Calculated properties

Calculations on rhombohedral Zn6PbS6Se (R3m, no. 160) with HSE06 hybrid DFT yield an electron effective mass m* of 1.01 m₀.
Calculations on Mg3ZnO4 (Pmmm) with r2SCAN meta-GGA yield a mean κ_lat (T = 300 K) of 20.86 W m-1 K-1 and a mean κ_lat of the monoisotopic crystal at T = 300 K of 21.61 W m-1 K-1.
Calculations on IrPtAl2 (Fm-3m) with r2SCAN meta-GGA yield a ρ_calc of 13.13 g/cm³, a mean nearest-neighbour distance of 2.627 Å, a lattice parameter a of 6.067 Å and a mean Pt-site bond distance (CN = 8) of 2.627 Å.
Experiment gives Mo (Im-3m) a volume of 15.59 Å³/atom (diffraction). With DFT (PBEsol), we obtain for Mo (Im-3m) an atomic volume of 15.3 Å³/atom.
Calculations on trigonal In2Al2PSb3 (P3m1, no. 156) with HSE06 hybrid DFT yield a theoretical band gap E_g of 0.00 eV.
With DFT-LDA, we obtain for rhombohedral CaMgSe2 (R-3m, no. 166) (in the unit cell of CaMgS2) a theoretical lowest direct band-gap energy E_dir of 3.116 eV.
With TM, we obtain for monoclinic Cs3La3TeS5 (Cm, no. 8) (remark: doubtful) an electron effective mass m* of 0.72 m₀.
With PET-OMAD-S (machine-learned potential), we obtain for cubic IrRhCuGa (F-43m, no. 216) (remark: without LO-TO splitting) a highest optical phonon frequency at Γ of 226 1/cm.
Calculations on trigonal Hg3Mg5S5Se3 (P3m1, no. 156) with HSE06 hybrid DFT yield a theoretical lowest direct band-gap energy E_dir of 1.152 eV.
Calculations on orthorhombic magnesium silicon arsenide (MgSiAs2) (Pna21, no. 33) with r²SCAN+D3(BJ) yield a lowest zone-center optical phonon frequency (negative if imaginary) of 64.56 1/cm, an average ε_∞ of 8.555 and a polarization-averaged long-wavelength refractive index of 2.925.
Calculations on rock-salt SrO (Fm-3m) (+1.2% shear strain between [001] and [110]) with r2SCAN meta-GGA yield a lowest zone-center optical phonon frequency (negative if imaginary) of 216.4 1/cm.
Calculations on monoclinic strontium gallate (SrGa2O4) (P21, no. 4) with DFT-LDA (remark: doubtful: it includes the strain energy of another functional's geometry) yield a ΔE_f of -2.57 eV per atom.